Computed values

When C6H6O4 (P21) at ambient pressure is measured, the volume is 9.73 Å³/atom (173 K, diffraction).
Task: estimate the SevenNet-0+D3(BJ) (machine-learned potential) result for C$_{6}$H$_{6}$O$_{4}$ (space group P2$_{1}$) (at 4 GPa).
Answer: atomic volume 7.8 A^3/atom

Task: estimate the rev-vdW-DF2 result for PdSiSe3 (space group C2/m) (+2% uniaxial strain along [100]).
Answer: atomic volume 24.1 A^3/atom

Task: estimate the rev-vdW-DF2 result for hafnium tin oxide (HfSnO$_{4}$) (space group P$\bar{3}$m1).
Answer: atomic volume 13.8 A^3/atom

Q: What does BLYP+D3 give for K₂NaLaF₆ (space group #127)?
A: The atomic volume is 18.8 A^3/atom.

Task: estimate the HSE06 hybrid DFT result for sodium hexafluorotantalate (space group Fm$\bar{3}$m) (+3% biaxial strain in the (111) plane).
Answer: atomic volume 18.9 A^3/atom

Task: estimate the r2SCAN meta-GGA result for intermetallic Au$_{6}$InSn (space group Pmmm).
Answer: atomic volume 19.3 A^3/atom

Task: estimate the PET-MAD-S 1.6+D3(BJ) (machine-learned potential) result for C2H9N4O4As (space group Cc) (at 1.5 GPa).
Answer: atomic volume 8.4 A^3/atom

Q: What does PET-MAD-S 1.6 (machine-learned potential) give for intermetallic Sr$_{2}$RuCuZn$_{6}$ (space group C2/m)?
A: The atomic volume is 20.4 A^3/atom.

Task: estimate the MACE-MPA-0 (machine-learned potential) result for Ni3Fe4 (space group I4/mmm).
Answer: atomic volume 11.6 A^3/atom

Experiment gives unstrained PtSe2 (P-3m1) a volume of 20.18 Å³/atom (diffraction).
Task: estimate the DFT-LDA result for 1T-platinum diselenide (+2.25% biaxial strain in the (0001) plane).
Answer: atomic volume 19.5 A^3/atom

Task: estimate the DFT (PBEsol) result for NaLiV$_{2}$Se$_{3}$S (space group C2/m).
Answer: atomic volume 16.8 A^3/atom

Task: estimate the r2SCAN+D3(BJ) result for C2As2F12N2Te4 (space group P21/c).
Answer: atomic volume 18.4 A^3/atom

Measurements on AgGaTe2 (I-42d) find a volume of 29.51 Å³/atom (diffraction).
Q: What does r2SCAN meta-GGA give for silver gallium telluride (space group Amm2)?
A: The atomic volume is 31.2 A^3/atom.

Q: What does DFT (PBEsol) give for barium titanium selenide (space group P6$_{3}$/mmc) (+2% uniaxial strain along [0001])?
A: The atomic volume is 25.0 A^3/atom.

Q: What does r2SCAN meta-GGA give for cubic spinel zinc gallate (+0.8% uniaxial strain along [001])?
A: The atomic volume is 10.4 A^3/atom.

Q: What does MS-B86bl give for strontium tantalum oxide (Sr$_{2}$TaO$_{4}$) (space group I4/mmm) (+3% uniaxial strain along [100])?
A: The atomic volume is 15.2 A^3/atom.

Q: What does r2SCAN meta-GGA give for intermetallic CaMgGa$_{2}$Al (space group I$\bar{4}$m2)?
A: The atomic volume is 20.8 A^3/atom.

Task: estimate the SOGGA result for intermetallic RhAu$_{8}$ (space group I4/mmm) (+1.5% uniaxial strain along [001]).
Answer: atomic volume 16.4 A^3/atom

Task: estimate the DFT (PBEsol) result for tantalum diarsenide (space group C2/m) (+3% uniaxial strain along [010]).
Answer: atomic volume 18.0 A^3/atom

Task: estimate the HSE06 hybrid DFT result for sodium indium gallium sulfide (Na$_{2}$InGaS$_{4}$) (space group Amm2).
Answer: atomic volume 24.9 A^3/atom

Task: estimate the GFN1-xTB (tight binding) result for Ti$_{3}$HfCN$_{3}$ (space group P4/mmm).
Answer: atomic volume 9.7 A^3/atom

Q: What does HSE06 hybrid DFT give for lead cadmium sulfide (Pb$_{3}$Cd$_{2}$S$_{5}$) (space group C2/m)?
A: The atomic volume is 24.2 A^3/atom.

Task: estimate the r2SCAN meta-GGA result for intermetallic PtZn$_{7}$ (space group Fm$\bar{3}$m).
Answer: atomic volume 14.0 A^3/atom

Q: What does DFT (PBEsol) give for Y2NiGe3 (space group P6/mmm) (+1.5% biaxial strain in the (11-20) plane)?
A: The atomic volume is 19.5 A^3/atom.